Calculated properties

Al3PSb2 [No. 119], ε_biax = -3% in the (001) plane / PET-OMAD-S (machine-learned potential) / energy relative to the unstrained cell 13.01 meV/atom / mean in-plane stress, positive in tension -2.729 GPa
Ir2CuTa [No. 225] / PET-OMat-S (machine-learned potential) (remark: without LO-TO splitting) / top optical phonon 186 cm-1
cesium dichlorobromide [No. 194] / PET-MAD-S 1.6 (machine-learned potential) (remark: doubtful: it relaxed to a cell whose proportions differ from the given one's by over 8%) / volume 50.3 Å³/atom
ZrS2 [R-3m], +1% biaxial strain in the (0001) plane / HSE06+D3(BJ) / volume 21.9 Å³/atom
Ca2HfZrP4 [P2/m] / PET-MAD-S 1.6 (machine-learned potential) / volume 21.1 Å³/atom
TiCo2Al2 [No. 139], pressurized to 6 GPa / DFT (PBEsol) / density of states within about 0.2 eV of the Fermi level 0.845 states/eV per atom / spin polarisation near the Fermi level -19.83 % / largest spin moment on one atom 1.282 μB
La2Pd2SnAs [No. 187], pressurized to 2 GPa / r2SCAN meta-GGA (remark: without LO-TO splitting) / top optical phonon 220 cm-1
NiPtF6 [R-3], -1.5% biaxial strain in the (10-10) plane / DFT (PBEsol) / volume 11.7 Å³/atom; vs measured: unstrained NiPtF6 (R-3): volume = 12.00 Å³/atom (diffraction)
wurtzite zinc sulfide [No. 186], -4.5% uniaxial strain parallel to [1-100] / Stillinger-Weber (force field) / volume 19.6 Å³/atom; vs measured: unstrained ZnS (P63mc): volume = 19.81 Å³/atom (diffraction)
TiRuRhMg [F-43m] / PET-MAD-S 1.6 (machine-learned potential) / longitudinal speed of sound in a polycrystal 5.697 km/s / transverse speed of sound in a polycrystal 3.148 km/s / elastic Debye temperature 428.3 K
W4ZnGeC2 [No. 187] / TM / energy of formation 0.10 eV/atom
C5As4 [R3c] / r2SCAN+D3(BJ) / lowest optical phonon at the zone centre (negative if imaginary) 22.12 cm⁻¹
Y2IrSi2 [P4/mbm] / DFT (PBEsol) / energy of formation -1.01 eV/atom
Mg2AuRh [No. 225], keeping the Mg2AuAg lattice / r2SCAN meta-GGA / mean distance to the nearest neighbour 2.840 Å / mean distance from the Rh site to its 8 nearest neighbours 2.840 Å
V3GaO8 [Cm], -3.6% uniaxial strain along [010], other dimensions held / SevenNet-l3i5 (machine-learned potential) / lowest optical phonon at the zone centre (negative if imaginary) 89.65 cm⁻¹
PtPbF6 [R-3] / PET-MAD-S 1.6 (machine-learned potential) / bulk modulus 22 GPa
Mg9CdIn2 [No. 164] / MACE-MPA-0 (machine-learned potential) / energy of formation -0.07 eV/atom
Ag2SnS2Se [Cmc21] / r2SCAN meta-GGA / volume 25.6 Å³/atom
Ca4MgSe5 [No. 166] / optB86b-vdW (remark: doubtful: it includes the strain energy of another functional's geometry) / energy of formation -1.95 eV/atom
Hf2WPd [No. 123], +4.5% strain along the [110] axis, no transverse cell relaxation / BEEF-vdW / density of states within about 0.2 eV of the Fermi level 0.757 states/eV per atom / mean Fermi velocity 3.950 10⁵ m/s / energy relative to the unstrained cell 27.47 meV/atom / uniaxial stress, positive in tension 9.991 GPa
Sr2Au [No. 225] / PET-OMAD-S (machine-learned potential) / lowest optical phonon at the zone centre (negative if imaginary) 84.72 cm⁻¹
zinc metatitanate [No. 2], (001) in-plane biaxial strain of +2%, no out-of-plane cell relaxation / SevenNet-0 (machine-learned potential) / energy relative to the unstrained cell 6.020 meV/atom / mean in-plane stress, positive in tension 3.205 GPa
1T-silicon ditelluride, ε_biax = +2.4% in the (0001) plane / DFT-LDA / volume 25.5 Å³/atom
Zr3PtCu2Al3 [No. 189] / HSE06 hybrid DFT / elastic constant C33 215.0 GPa / elastic constant C44 108.4 GPa / Poisson's ratio (Hill average) 0.259 / longitudinal speed of sound in a polycrystal 5.791 km/s / transverse speed of sound in a polycrystal 3.303 km/s / elastic Debye temperature 425.4 K